formula & symmetry & system & method & remark & highest phonon wavenumber at q = 0 (without LO–TO splitting) [cm-1] & expt. \\
\hline
gamma-InSe & R3m & +3.38% [1-100]/[11-20] shear strain & PET-OMat-S+D3(BJ) (machine-learned potential) & without LO-TO splitting & 221 & unstrained InSe (gamma (layered), R3m): highest zone-centre phonon 227 cm⁻¹ (Raman) \\
Mg4ZnS4Se & R3m & - & r²SCAN & without LO-TO splitting & 406 & - \\